Simulation summary

| Compound | System | Functional | Result | measured |
|---|---|---|---|---|
| anatase (titanium dioxide) | - | GW (G0W0@PBE) | theoretical band gap 3.56 eV | band gap = 3.4 eV |
| HfSeTe | nanosheet | GGA-PBE | lowest q = 0 optical phonon frequency ν_opt (minus sign if imaginary) 90.24 cm-1 | - |